With r2SCAN+rVV10, we obtain for N$_{2}$RbTa in P4/nmm, #129 an atomic volume of 17.7 Å3/atom. Calculations on AlCu$_{3}$Hf$_{5}$Ir$_{2}$Sn$_{4}$ in P1, #1 (temperature: 300, doping: 20) with scattering in proportion to the density of states in r2SCAN with spin-orbit coupling yield an n-type Seebeck coefficient S (n = 10²⁰ cm⁻³, T = 300 K, scattering rate ∝ DOS) of -84 μV K⁻¹ and a thermoelectric power for 10²⁰ holes/cm³ at 300 K in the DOS scattering model of 163 μV K⁻¹. Calculations on Ca$_{2}$O$_{6}$Rb$_{3}$Ta in C2/m, #12 with an estimate of Ce³⁺'s light (r2SCAN+U ΔSCF and a learned potential's force constants) yield an estimated Ce³⁺ Stokes shift of 0.35 eV and an estimated bandwidth of each component of the Ce³⁺ emission doublet at 300 K of 251 meV. Calculations on Au$_{2}$SrZn$_{9}$ in I4$_{1}$/amd, #141 with r2SCAN yield a G of 41 GPa and a modulus of elasticity in tension of 106 GPa. With r2SCAN, we obtain for AlFe$_{2}$Ni$_{3}$ in P4/mmm, #123 a ΔH$_{f}$ of -0.25 eV atom⁻¹. Calculations on Ge$_{2}$Zr in Cmmm, #65 with r2SCAN yield an average energy of a set of vacancies of 0.74 eV. Calculations on HfO$_{6}$V$_{3}$ in R3, #146 with r2SCAN (remark: the magnetic order is undecided) yield a maximum local magnetic moment of 1.72 μB and a saturation magnetisation μ_0M_s of 0.00 T. Calculations on AgCuSe$_{4}$SiSr in I$\bar{4}$, #82 with HSE06+D3 yield a computed E$_{g}$ of 1.39 eV. Calculations on the (010) surface of Sr3NiCu2 in Cmcm with the study of adsorption in BEEF-vdW (on RPBE's structures) yield a standard deviation of the hydrogen adsorption energy over the BEEF-vdW ensemble of 0.08 eV, a σ(E$_{ads}$) of N$_{2}$ from the BEEF-vdW ensemble of 0.20 eV and a standard deviation of E$_{ads}$(H) − E$_{ads}$(N$_{2}$) over the BEEF-vdW ensemble of 0.14 eV. With r2SCAN, without spin-orbit coupling, over all directions, we obtain for GeO$_{3}$Ra in R$\bar{3}$m, #166 an electron effective mass m* of 0.30 m_0. Calculations on ordered Ga$_{0.25}$Al$_{0.75}$Sb$_{0.75}$As$_{0.25}$ in Pmn2$_{1}$, #31 with r2SCAN+rVV10 yield a ΔH$_{f}$ of -0.29 eV atom⁻¹. With r2SCAN, we obtain for Al$_{3}$Ga$_{4}$Ge$_{3}$N$_{13}$Zn$_{3}$ in P6$_{3}$, #173 an atomic volume of 11.2 Å3/atom. Calculations on Ge$_{3}$Ti$_{4}$W(101) in I4/mcm, #140 with r2SCAN yield a work function of 3.95 eV. Calculations on LaRh$_{2}$Si in Cmcm, #63 with r2SCAN yield a net magnetic moment μ of 0.00 μ_B/atom. With r2SCAN+rVV10, we obtain for Y4C7 in P21/c a G of 69 GPa and a modulus of elasticity in tension of 174 GPa. Calculations on an aluminum-on-tin substitution ($\mathrm{Al_{Sn}}$) in Ca$_{2}$N$_{2}$OSn in P$\bar{3}$m1, #164 with the study of a defect (r2SCAN+rVV10, against HSE06's band edges) yield a defect formation energy for a midgap Fermi level, minimized over the allowed atomic chemical potentials of 1.44 eV. With r2SCAN, we obtain for Ir$_{2}$Mn$_{3}$Rh$_{2}$ in I4/mmm, #139 a ΔH$_{f}$ of -0.38 eV atom⁻¹. With r2SCAN, we obtain for AgGaOS(100) in P2$_{1}$/c, #14 a surface energy γ of 0.26 J/m². With r2SCAN, we obtain for La$_{3}$Mg$_{3}$Ni$_{2}$Rh(11$\bar{2}$1) in P$\bar{6}$2m, #189 (nonmagnetic calculation) a surface energy γ of 0.94 J/m². Calculations on B$_{4}$TiW$_{2}$(110) in Immm, #71 with r2SCAN yield a work function of 4.51 eV. Calculations on Sr8NiFe6RhO24 in Pm-3m with r2SCAN yield a G of 93 GPa and a modulus of elasticity in tension of 234 GPa. With r2SCAN, we obtain for Bi$_{2}$O$_{6}$W in C2, #5 a net magnetic moment μ of 0.00 μ_B/atom. In the lab, AsCu3S4 (Pmn21) shows a band gap of 1.24 eV. With HSE06, we obtain for AsCu$_{3}$S$_{4}$ in P$\bar{4}$3m, #215 a computed E$_{g}$ of 0.00 eV. Calculations on the (11-26) surface of Al2Ge3Se2 in R-3m with r2SCAN+rVV10 yield a surface energy γ of 0.96 J/m². With r2SCAN, we obtain for ZrSi2-type HfSi$_{2}$(131) a surface energy γ of 1.60 J/m². With r2SCAN+rVV10, we obtain for In$_{6}$P$_{8}$Zn$_{3}$ in I$\bar{4}$m2, #119 an atomic volume of 23.2 Å3/atom. Calculations on BaN$_{8}$OSi$_{6}$ in Imm2, #44 with HSE06 yield a computed E$_{g}$ of 5.62 eV. With HSE06, we obtain for Cs$_{2}$CuNaO$_{28}$Ta$_{8}$Y$_{4}$ in C2, #5 an atomic volume of 14.7 Å3/atom. Calculations on BeCN2 in Cmc21 with G0W0 from r2SCAN yield a computed spin-orbit-corrected G0W0 minimum direct gap of 3.97 eV and a computed direct QP gap minus fundamental QP gap (G_0W_0, SOC included) of 1.55 eV. Experimentally, ZrGe (Pnma) has a band gap of 0 eV (metallic, no gap). With HSE06, we obtain for ZrGe in P213 a computed E$_{g}$ of 0.00 eV. With r2SCAN, we obtain for Ac$_{5}$Ca$_{10}$I$_{20}$NP$_{4}$ in P1, #1 a net magnetic moment μ of 0.00 μ_B/atom. With r2SCAN+U, we obtain for Ba$_{4}$CrMn$_{4}$O$_{28}$P$_{7}$ in P1, #1 (remark: the magnetic order is undecided) a net magnetic moment μ of 0.02 μ_B/atom.